DFT results

With DFT-LDA, we obtain for orthorhombic AlB5As6 in Amm2 a computed band gap of 0.31 eV.
With DFT (PBE), we obtain for GaAl4As5 in R3m (+3.6% biaxial strain in the (0001) plane) a volume of 24.9 Å³/atom.
With r2SCAN+D3(BJ), we obtain for monoclinic Hf2ZrTiS2Se6 in Cm (+1.5% biaxial strain in the (100) plane, other dimensions held) a mean distance to the nearest neighbour of 2.594 Å, a shortest distance from Hf to its first shell of neighbours of 2.546 Å and a longest distance from Hf to its first shell of neighbours of 2.673 Å.
Calculations on a sheet of InSe with DFT (PBE) yield a lowest optical phonon at the zone centre (negative if imaginary) of 34.38 cm⁻¹.
Calculations on Ba2FeTaO6 in P4/mmm (-3% uniaxial strain along [110]) with r2SCAN meta-GGA (remark: not the ground state) yield a mean transverse strain of 0.959 %.
Calculations on hexagonal Ta2NbN3 in P-6m2 with DFT-LDA (remark: doubtful: it includes the strain energy of another functional's geometry) yield an energy of formation of -1.56 eV/atom.
With DFT (PBE), we obtain for orthorhombic ZrIrCo5Ge6 in Cmm2 a volume of 13.9 Å³/atom.
With HSE06@PBE, we obtain for CaBaHfZrO6 in Pm (+3% uniaxial strain along [100]) a computed smallest direct gap of 5.630 eV.
Calculations on an atomically thin sheet of GeSe with HSE06 hybrid DFT yield a computed smallest direct gap of 1.558 eV.
With PET-OMat-S+D3(BJ) (machine-learned potential), we obtain for rhombohedral Sc2O3 in R3m (-1% uniaxial strain along [1-100]) an energy relative to the unstrained cell of 0.540 meV/atom and a uniaxial stress, positive in tension of -1.413 GPa.
Calculations on orthorhombic SrCaZr2O6 in Imm2 with rigid-ion Morse (force field) (remark: without LO-TO splitting) yield a top optical phonon of 928 cm-1.
Calculations on trigonal CV2 in P-3m1 (+2.25% biaxial strain in the (0001) plane, other dimensions held) with MACE-MPA-0 (machine-learned potential) yield a lowest optical phonon at the zone centre (negative if imaginary) of 183.5 cm⁻¹.
With DFT (PBEsol), we obtain for FeCoNi2 in R-3m (-0.5% biaxial strain in the (0001) plane) a density of states within about 0.2 eV of the Fermi level of 1.005 states/eV per atom, a mean Fermi velocity of 3.181 10⁵ m/s, a spin polarisation near the Fermi level of -63.68 %, a largest spin moment on one atom of 2.424 μB, an energy relative to the unstrained cell of 1.024 meV/atom and a mean in-plane stress, positive in tension of -2.466 GPa.
Calculations on tetragonal La6ZnAlC2 in P4/mmm (on the lattice of La6ZnInC2) with DFT (PBEsol) yield a mean distance to the nearest neighbour of 2.780 Å and a mean distance from the Al site to its 12 nearest neighbours of 3.631 Å.
Calculations on wurtzite SnC (+0.75% biaxial strain in the (0001) plane) with PET-MAD-S 1.6 (machine-learned potential) yield an energy relative to the unstrained cell of 1.848 meV/atom and a mean in-plane stress, positive in tension of 2.428 GPa.
Experiment gives unstrained Ba2ZrTiO6 (alloy, Pm-3m) a band gap of 3.3 eV (diffuse reflectance). Calculations on tetragonal Ba2ZrTiO6 in P4/mmm (+2% uniaxial strain along [110]) with HSEsol yield a computed band gap of 3.01 eV.
Calculations on trigonal CsAu3SbCl in P3m1 with r2SCAN+D3(BJ) (remark: doubtful: it relaxed to a cell whose proportions differ from the given one's by over 8%) yield an energy of formation of -0.37 eV/atom.
With revTPSS, we obtain for hexagonal Ca5Bi3 in P63/mcm (remark: doubtful: it includes the strain energy of another functional's geometry) an energy of formation of -0.92 eV/atom.
With HSE03, we obtain for trigonal BaCa2F6 in P-3m1 a computed band gap of 8.67 eV.
With rev-vdW-DF2, we obtain for tetragonal ZrTl in P4/nmm (on the lattice of ZrAg) a density of states within about 0.2 eV of the Fermi level of 1.075 states/eV per atom and a mean Fermi velocity of 3.115 10⁵ m/s.
With DFT (PBE), we obtain for trigonal PbSi2C3 in P3m1 a volume of 13.1 Å³/atom.
In the lab, SrZrO3 (Pm-3m) shows a = 4.154 Å (cubic perovskite) and a density of 5.48 g/cm³ (cubic, theoretical density). With DFT (PBE), we obtain for cubic SrZrO3 a lattice constant a of 4.165 Å, a density of 5.214 g/cm³ and a mean distance to the nearest neighbour of 2.255 Å.
Calculations on rhombohedral ordered Mg0.5Cd0.5S in R-3m (+0.75% biaxial strain in the (0001) plane) with DFT (PBE) (remark: without LO-TO splitting) yield a top optical phonon of 270 cm-1.
With r2SCAN meta-GGA, we obtain for Ta2Nb3N5 in R-3m a density of states within about 0.2 eV of the Fermi level of 0.454 states/eV per atom.
Calculations on hexagonal Cr4GaAlC2 in P-6m2 with DFT (PBEsol) yield an energy of formation of -0.22 eV/atom.
Calculations on RuIrSe4 in P2/m with rVV10 yield a density of states within about 0.2 eV of the Fermi level of 1.063 states/eV per atom.
With DFT (PBE), we obtain for rhombohedral ordered Sn0.25Si0.25Ge0.5 in R3m a lattice constant a of 4.173 Å, a lattice constant c of 20.53 Å, a density of 4.699 g/cm³ and a mean distance to the nearest neighbour of 2.490 Å.
With PBE+D2, we obtain for hexagonal MoSeTe in P63mc an elastic constant C33 of 79.39 GPa, an elastic constant C44 of 23.96 GPa and a Poisson's ratio (Hill average) of 0.228.
With r2SCAN meta-GGA, we obtain for trigonal HfTi2O6 in P-3m1 (remark: doubtful: it includes the strain energy of another functional's geometry) an energy of formation of -3.31 eV/atom.
Calculations on orthorhombic Cr3Nb2WN6 in Cmmm with r2SCAN meta-GGA yield a net moment of 0.58 μB/atom.
With DFT-LDA, we obtain for orthorhombic CsB2C6 in Amm2 (+1.6% uniaxial strain along [010], other dimensions held) (remark: doubtful: the k-mesh, or the interpolation on it, may be too coarse) a density of states within about 0.2 eV of the Fermi level of 0.239 states/eV per atom.
Calculations on TiNbCo4 in F-43m with DFT (PBE) yield an energy of formation of -0.24 eV/atom.